When Rb2Sn2O3 (R-3m) is calculated with GGA-PBEsol, the volume is 22.9 Å³ per atom. In experiments on it, the volume is 23.07 Å³/atom (diffraction).

When MgHg3S2O2 (P3m1) is calculated with GGA-PBE, the volume is 20.9 Å³ per atom.

When HfO$_2$ (No. 137) is calculated with RPBE, the volume is 11.7 Å³ per atom. Experimentally, HfO2 (P21/c) has a volume of 11.53 Å³/atom (diffraction).

When Ge$_9$Sn$_2$Si (No. 8) is calculated with DFT-LDA, the volume is 23.7 Å³ per atom.

When AuSe (C2/m) is calculated with DFT-LDA, the volume is 21.1 Å³ per atom. Experimentally, it has a volume of 23.02 Å³/atom (diffraction).

When LaYO$_3$ (No. 156) is calculated with GGA-PBEsol, the volume is 14.6 Å³ per atom.

When ordered Mg$_{0.5}$Hg$_{0.5}$S$_{0.25}$Te$_{0.75}$ (No. 25) is calculated with PBEsol+U, the volume is 31.2 Å³ per atom.

When Cs$_2$In$_2$Br$_3$F$_3$ (No. 160) is calculated with DFT-LDA, the volume is 26.0 Å³ per atom.